DFT results

Calculations on Fe2 Ni2 Pd1 Pt1 (space group P4/mmm) with EAM (force field) (remark: doubtful: it relaxed to a cell whose proportions differ from the given one's by over 8%) yield a cell volume per atom of 12.2 A^3/atom.
Calculations on O4 Sc4 Se4 Ti1 (space group C2/m) with DFT-HSE06 (remark: doubtful: it includes the strain energy of another functional's geometry) yield a heat of formation of -2.68 eV atom⁻¹.
Calculations on TaHf2S4Se2 (space group Cm) with optB88-vdW yield a heat of formation of -1.37 eV atom⁻¹.
With r²SCAN+rVV10, we obtain for a (100)-oriented Ag1 P1 S1 surface (space group Pnma) (slab thickness = 17.7 Å) (remark: doubtful: it includes the strain energy of another functional's geometry) an E_surf of 0.41 J/m².
Calculations on Ni1 Pt1 (space group P2/m) with DFT-r2SCAN yield a N(E) within ~0.4 eV of E_F of 0.897 states/eV per atom, a spin polarisation near the Fermi level of -49.46 % and a largest atomic spin magnetic moment of 0.974 μ_B. Experiment gives Ni0.5Pt0.5 (alloy, Fm-3m) an ordered moment of 0.28 μB (for Ni, magnetic diffuse neutron scattering).
Calculations on AgBi2Se3Cl (space group P21/m) with DFT-HSE06 yield a calculated minimum direct band gap of 1.618 eV.
Calculations on a neutral Sc vacancy in YSc2N (space group R-3m) (36-atom cell, from the pure elements) with DFT-r2SCAN (remark: doubtful: it includes the strain energy of another functional's geometry) yield a formation energy E_f of 2.69 eV.
Calculations on a two-dimensional structure of Nb3 Re1 Se8 (space group Cm) (layer count 2) with mBEEF (remark: doubtful: a missing or small moment may come from starting with too little spin, or none) yield a magnetic moment per atom of 0.00 μB per atom.
Calculations on La1 Ni6 Pt4 Y1 (space group Immm) with PET-OMat-S (machine-learned potential) yield a cell volume per atom of 16.0 A^3/atom.
With r²SCAN+SOC, we obtain for the neutral Ca self-interstitial (Caᵢ) in Au1 Ba2 Ca1 (space group P4/mmm) (32-site supercell, all Δμ = 0 relative to the elemental phases) (remark: doubtful: it includes the strain energy of another functional's geometry) a formation energy E_f of 1.54 eV.
With PET-OMat-S (machine-learned potential), we obtain for PdCoNiRhO6 (space group R3) a cell volume per atom of 10.2 A^3/atom.
With SCAN+rVV10, we obtain for Hf substituting for vanadium (Hf_V) in scheelite ScVO₄ (1 of 10 replaced) a calculated widest gap in the density of states around E_F of 2.612 eV and a calculated ε(lowest unoccupied) − ε(highest occupied) of 0.000 eV. In the lab, undoped ScVO4 (I41/amd) shows an optical gap of 3.49 eV (77 K, lowest band of the luminescence excitation spectrum).
Calculations on a (112̄0)-oriented Ge1 Se3 Sn2 surface (space group P3m1) (slab thickness = 6.2 Å) with DFT-r2SCAN yield an E_surf of 0.32 J/m².
Calculations on Ge substituting for Ga in MgLaPd2Ga (space group I-4m2) (1 in 5) with r²SCAN+rVV10 yield a substitution energy E_sub of 0.09 eV.
Calculations on a (110)-oriented Co2 La6 N1 surface (space group C2/m) (slab thickness = 3.7 Å) with DFT-HSE06 yield a calculated bandgap energy of 0.00 eV.
With DFT-PBEsol, we obtain for CuGeSiP3 (space group Cm) a cell volume per atom of 18.3 A^3/atom.
With DFT-PBEsol, we obtain for neutral Cr on the S site (Cr_S) (next to 2 Cr, 1 Ga and 1 Mn) in Cr3 Ga1 Mn2 S8 (space group R3̄m) (28-site supercell, all Δμ = 0 relative to the elemental phases) a formation energy E_f of 4.12 eV.
With DFT-HSE06, we obtain for Mn1 Re1 Si2 Sr2 (space group P4̄m2) a calculated bandgap energy of 0.00 eV.
Calculations on Al3 Cu2 Ni1 Sc1 Y2 (space group Amm2) with DFT-r2SCAN yield a length of lattice vector a of 3.966 Å, a b lattice parameter of 11.92 Å and a lattice parameter c of 6.844 Å.
With r²SCAN+rVV10, we obtain for Au2CuPbTe4 (space group Fmm2) a cell volume per atom of 30.6 A^3/atom.
With r²SCAN+SOC, we obtain for HfIr3B4 (space group P-3) a N(E) within ~0.4 eV of E_F of 0.253 states/eV per atom.
Calculations on Cu substituting for Mn (Cu_Mn) in Hf2 Mn1 Rh1 (space group P4/mmm) (1 of 8 replaced) with r²SCAN+rVV10 yield a substitution energy E_sub of 0.51 eV.
Calculations on Ir2 Mg3 Si2 Zn1 (space group P3m1) with rVV10 yield a N(E) within ~0.4 eV of E_F of 0.259 states/eV per atom.
Calculations on a (112̄0)-oriented Ag3 Cu4 surface (space group R3̄m) (slab thickness = 4.1 Å) with DFT-r2SCAN yield a mean nearest-neighbor separation of 2.531 Å, a distance between the top and bottom atomic planes of the slab of 2.941 Å and a shortest interatomic distance of 2.327 Å.
Calculations on a (101̄0)-oriented HP-LaPdSn surface (slab thickness = 6.6 Å) with PBEsol+DMFT yield a largest long-lived d-shell local moment in the paramagnetic state of 0.015 μ_B, a max. d-shell μ_inst of 0.764 μ_B and a quasiparticle mass enhancement of 1.004.
With r²SCAN+rVV10, we obtain for a (001)-oriented Ir1 Ni2 surface (space group I4/mmm) (slab thickness = 20.6 Å) a N(E) within ~0.2 eV of E_F of 1.606 states/eV per atom.
With N12, we obtain for C4 Si2 Ti1 W1 (space group P3m1) (remark: doubtful: it includes the strain energy of another functional's geometry) a heat of formation of 0.10 eV atom⁻¹.
Calculations on Sn substituting for Rh (Sn_Rh) in K1 Rh1 Te2 (space group R3m) (1 of 7 replaced) with r²SCAN+rVV10 (remark: doubtful: the moment doesn't fit the electron count, so bands are partly filled on this k-mesh) yield a net magnetic moment of the simulation cell (spin only) of 0.779 μ_B and a largest atomic spin magnetic moment of 0.075 μ_B.
With r²SCAN+rVV10, we obtain for the (100) surface of Cd3Zn2S2Te3 (space group Imm2) (8.6 Å film) an EA of 3.88 eV.
With DFT-r2SCAN, we obtain for Mg14InBi (space group P4/mmm) a N(E) within ~0.4 eV of E_F of 0.391 states/eV per atom.
With DFT-HSE06, we obtain for Se substituting for Te (Se_Te) (site 2 of 2) in Ge1 La4 Te3 (space group Cmmm) (1 of 12 replaced) a substitution energy E_sub of -0.74 eV.
With AM05, we obtain for a (101)-oriented Au1 Pt1 Sn4 surface (space group P4/mmm) (slab thickness = 3.8 Å) a work function of 4.13 eV.